rutile F2Mg [P42/mnm], -3% [100] uniaxial strain
functional: SevenNet-0 (machine-learned potential)
cell volume per atom: 11.2 A^3/atom
observed: unstrained F2Mg (P42/mnm): volume 10.88 Å³/atom (diffraction)

OTi [Pm-3m]
functional: PBEsol
cell volume per atom: 10.9 A^3/atom
observed: OTi (Fm-3m): volume 9.89 Å³/atom (diffraction)

InPbPt5 [P4/mmm]
functional: PBE
cell volume per atom: 18.6 A^3/atom

ilmenite-type GeMnO3 [R-3], +1% [0001] uniaxial strain
functional: rigid-ion Morse (force field)
cell volume per atom: 10.6 A^3/atom
observed: unstrained GeMnO3 (Pbca): volume 12.07 Å³/atom (diffraction)

ordered Mg0.5Zn0.5TeO4 [P2]
functional: PET-OMat-S (machine-learned potential)
cell volume per atom: 11.6 A^3/atom

NiPtRu2 [C2/m]
functional: PBEsol
cell volume per atom: 13.1 A^3/atom

Si3CGe2 [I-4m2]
functional: r²SCAN+rVV10
cell volume per atom: 17.1 A^3/atom

Fe2HfO6Sr [Imm2]
functional: PBEsol
remark: not the ground state
cell volume per atom: 10.7 A^3/atom